Calculated properties

Compound & Symmetry & Method & Volume [Å³/atom] & lab value \\
\hline
TiO & Fm-3m & MS0 & 9.7 & volume 9.89 Å³/atom (diffraction) \\
Cd₂Sr & Imma & r²SCAN & 29.0 & volume 28.46 Å³/atom (diffraction) \\